DFT results

Within HSE06 hybrid DFT, AlBNSb (Pmm2, #25) is found to have a cell volume per atom of 14.3 Å^3/atom.
Within MACE-MPA-0 (machine-learned potential), Ba4P2S (Cmce, #64) is found to have a cell volume per atom of 38.7 Å^3/atom.
Ca2AuAl7 (P4mm, #99) was studied in GGA-PBEsol, where its cell volume per atom equals 20.2 Å^3/atom.
ordered Ba0.5Sr0.5ZnIn (Cm, #8) was studied in r2SCAN meta-GGA, where its cell volume per atom equals 28.1 Å^3/atom.
Within GGA-PBEsol, α-V2O5 (Pmmn) is found to have a cell volume per atom of 12.7 Å^3/atom. In experiments on it, the volume is 12.65 Å³/atom (diffraction).
Within PET-OMAD-S (machine-learned potential), ordered CdPbSe0.5Te1.5 (R3m, #160) is found to have a cell volume per atom of 37.9 Å^3/atom.
Within r2SCAN meta-GGA, PNO (Cc, #9) is found to have a cell volume per atom of 12.5 Å^3/atom.
Within mBEEF, MgPd2Zn3 (P6/mmm) is found to have a cell volume per atom of 15.8 Å^3/atom.
MgTi2Sn (P4/mmm) was studied in r2SCAN meta-GGA, where its cell volume per atom equals 18.6 Å^3/atom.
Within rev-vdW-DF2, 2H-SnS2 (P-3m1) (+0.8% uniaxial strain along [11-20]) is found to have a cell volume per atom of 23.1 Å^3/atom.
BaSr2Y (P4/mmm, #123) was studied in HSE06 hybrid DFT, where its cell volume per atom equals 50.7 Å^3/atom.
α-nitrogen (Pa-3, #205) was studied in r2SCAN+D4, where its cell volume per atom equals 21.9 Å^3/atom.
Within r2SCAN meta-GGA, Sn3ZnO4 (Pm, #6) is found to have a cell volume per atom of 19.6 Å^3/atom.
Within PBEsol+D3(BJ), Si4C3Ge (P-43m, #215) (under biaxial strain of -3% in the (001) plane) is found to have a cell volume per atom of 12.0 Å^3/atom.
NbMo2Si6 (C222) was studied in HSE12s, where its cell volume per atom equals 13.5 Å^3/atom.
ordered In0.25Al0.5Ga0.25P0.5Sb0.5 (Pm, #6) was studied in MS0, where its cell volume per atom equals 26.0 Å^3/atom.